{"formula": "Mo2WTa3", "sg": "P4/mmm, no. 123", "xc": "EAM (force field)", "lowest optical-branch frequency at the BZ center (negative for an imaginary mode) [cm^-1]": 79.91}
{"formula": "SnAgBa", "sg": "P4/nmm, no. 129", "case": "(1 0 0) facet, film 7.3 angstroms in thickness", "xc": "r2SCAN", "remark": "doubtful", "density of electronic states g(E) within roughly 0.2 eV on either side of the Fermi level [states/eV per atom]": 0.839}
{"formula": "MoTe2", "sg": "P-6m2", "case": "sheet, 4 layers", "xc": "LDA", "electron affinity χ [eV]": 4.18, "observed": "MoTe2 (P63/mmc): electron affinity = 4.14 eV (film, 5.6 nm, UPS valence edge combined with the Tauc gap)"}
{"formula": "PtGaSi", "sg": "P4/nmm", "xc": "HISS", "theoretical bandgap [eV]": 0.00}
{"formula": "Ag2CaSrAs2", "sg": "P-3m1, no. 164", "case": "(11-20) facet, film 8.9 angstroms in thickness", "xc": "r2SCAN+rVV10", "theoretical lowest direct band-gap energy E_dir [eV]": 0.338}
{"formula": "Cu2B2S3Se", "sg": "C2, no. 5", "xc": "r2SCAN", "unit cell dimension a [Å]": 10.44, "lattice constant b [Å]": 5.014, "lattice parameter c [Å]": 5.117}
{"formula": "zircon-type hafnium silicate", "xc": "PBEsol", "theoretical largest eigenvalue gap in the neighborhood of the Fermi level [eV]": 5.371, "theoretical electronic gap between occupied and empty levels [eV]": 5.371, "observed": "HfSiO4 (amorphous): band gap = 6.0 eV"}
{"formula": "NiCu3Te3Se", "sg": "R3m, no. 160", "xc": "PBEsol+DMFT", "largest screened d-shell local moment in the paramagnetic phase [Bohr magnetons]": 0.169, "largest unscreened (instantaneous) d-shell local moment [Bohr magnetons]": 1.067, "effective mass enhancement": 1.214}
{"formula": "sanmartinite (zinc tungstate)", "case": "Ge-on-Zn substitution, on 1 of 4 sublattice sites", "xc": "HISS", "theoretical electronic gap between occupied and empty levels [eV]": 2.455}
{"formula": "WUB4", "sg": "Cmmm, no. 65", "xc": "vdW-DF-cx+SOC", "density of electronic states g(E) within roughly 0.4 eV on either side of the Fermi level [states/eV per atom]": 0.803, "maximum spin magnetic moment on a single atom [Bohr magnetons]": 0.114, "maximum absolute site-resolved orbital moment m_orb [Bohr magnetons]": 0.138}
{"formula": "Ag6GeSO8", "sg": "I41/amd, no. 141", "case": "W-on-Ag substitution (5-fold site), on 1 of 12 sublattice sites", "xc": "r2SCAN+D3(BJ)-ATM", "remark": "doubtful: the moment doesn't fit the electron count, so bands are partly filled on this k-mesh", "total spin magnetic moment of the cell [Bohr magnetons]": 1.148, "maximum spin magnetic moment on a single atom [Bohr magnetons]": 0.394}
{"formula": "InZr6Hf", "sg": "P-6m2, no. 187", "xc": "r2SCAN-L", "density of electronic states g(E) within roughly 0.4 eV on either side of the Fermi level [states/eV per atom]": 0.988}
{"formula": "fluorite-type platinum dialuminide", "case": "Ag-on-Al substitution, on 1 of 16 sublattice sites", "xc": "r2SCAN+rVV10", "density of electronic states g(E) within roughly 0.4 eV on either side of the Fermi level [states/eV per atom]": 0.374}
{"formula": "GaZn3La2Ge4", "sg": "C222, no. 21", "case": "K-on-La substitution, on 1 of 6 sublattice sites", "xc": "r2SCAN", "substitutional energy [eV]": 1.45}
{"formula": "AgYBaS2Se", "sg": "Cmcm, no. 63", "case": "neutral vacancy on the Se sublattice, supercell size: 36 atoms", "xc": "HSE06", "theoretical largest eigenvalue gap in the neighborhood of the Fermi level [eV]": 1.755, "theoretical electronic gap between occupied and empty levels [eV]": 1.755}
{"formula": "SnZn2As3", "sg": "Cc, no. 9", "case": "(0 1 0) facet, film 18.3 angstroms in thickness", "xc": "PBEsol", "density of electronic states g(E) within roughly 0.2 eV on either side of the Fermi level [states/eV per atom]": 0.430}
{"formula": "iron diantimonide", "sg": "Pnnm, no. 58", "case": "(0 0 1) facet, film 6.2 angstroms in thickness", "xc": "r2SCAN", "remark": "doubtful", "work function [eV]": 4.32}
{"formula": "B2 InRh", "xc": "PBEsol+DMFT", "largest screened d-shell local moment in the paramagnetic phase [Bohr magnetons]": 0.082, "largest unscreened (instantaneous) d-shell local moment [Bohr magnetons]": 1.142}
{"formula": "In2La6N", "sg": "Fm-3m, no. 225", "xc": "HISS", "theoretical bandgap [eV]": 0.00}
{"formula": "Sn3NbS8", "case": "neutral Nb antisite on the Sn site (site 1 of 2) in a sheet, supercell size: 36 atoms", "xc": "SOGGA", "density of electronic states g(E) within roughly 0.4 eV on either side of the Fermi level [states/eV per atom]": 0.206}
{"formula": "RuLa2Si", "sg": "R3m, no. 160", "case": "neutral Ru self-interstitial, supercell size: 28 atoms", "xc": "r2SCAN+SOC", "remark": "doubtful: the average over energy may be far from the value at the Fermi level itself, and can even change the other way", "density of electronic states g(E) within roughly 0.4 eV on either side of the Fermi level [states/eV per atom]": 0.914}
{"formula": "Hg2CdSTe2", "sg": "C2, no. 5", "xc": "DSH", "theoretical largest eigenvalue gap in the neighborhood of the Fermi level [eV]": 2.064, "theoretical electronic gap between occupied and empty levels [eV]": 2.064}
{"formula": "CeNiAl4", "sg": "Cmcm", "xc": "r2SCAN", "unit cell dimension a [Å]": 4.088, "lattice constant b [Å]": 15.52, "lattice parameter c [Å]": 6.589, "volumetric mass density [g/cm^3]": 4.873, "mean NN distance [Å]": 2.541, "mean nearest-neighbour distance of Al [Å]": 2.488, "observed": "a = 4.142, b = 15.855, c = 6.642 Å (diffraction, on the paper's own axes)"}
{"formula": "AgScBaS2Se", "sg": "Cmcm, no. 63", "case": "(1 1 0) facet, film 3.8 angstroms in thickness", "xc": "HISS", "remark": "doubtful: it includes the strain energy of another functional's geometry", "specific surface energy [J/m2]": 0.56}
{"formula": "SrAuP", "sg": "P-6m2", "case": "Ag substituting for Au, 25% Ag", "xc": "LAK", "density of electronic states g(E) within roughly 0.4 eV on either side of the Fermi level [states/eV per atom]": 0.188}
{"formula": "orthorhombic silicon diselenide", "sg": "Ibam, no. 72", "case": "Mo-on-Si substitution, on 1 of 12 sublattice sites", "xc": "r2SCAN", "remark": "doubtful: it includes the strain energy of another functional's geometry", "substitutional energy [eV]": 1.68}
{"formula": "SnW2TaS8", "sg": "P3m1, no. 156", "case": "neutral Ta antisite on the W site (site 2 of 2), supercell size: 36 atoms", "xc": "r2SCAN+rVV10", "average outward displacement of the defect's nearest neighbors [Å]": 0.029, "maximum displacement of a host atom from its unrelaxed position [Å]": 0.037}
{"formula": "AgBi2Se3Cl", "sg": "P21/m", "xc": "PBEsol", "shortest nearest-neighbor distance [Å]": 2.728}
{"formula": "SnAg8", "sg": "I4/mmm, no. 139", "xc": "PBEsol", "mean atomic volume [Å³/atom]": 17.3}
{"formula": "PdAg4Zn5", "sg": "P4/mmm", "case": "(101) surface, 12.1 Å film", "xc": "PBEsol", "specific surface energy [J/m2]": 1.33}
{"formula": "IrLi4O4", "sg": "I4/m, no. 87", "case": "(1 0 1) facet, film 9.8 angstroms in thickness", "xc": "TASK", "remark": "not the ground state", "maximum spin magnetic moment on a single atom [Bohr magnetons]": 1.901}
{"formula": "ScCeSi", "sg": "I4/mmm, no. 139", "case": "(0 0 1) facet, film 7.8 angstroms in thickness", "xc": "PBEsol", "specific surface energy [J/m2]": 0.92}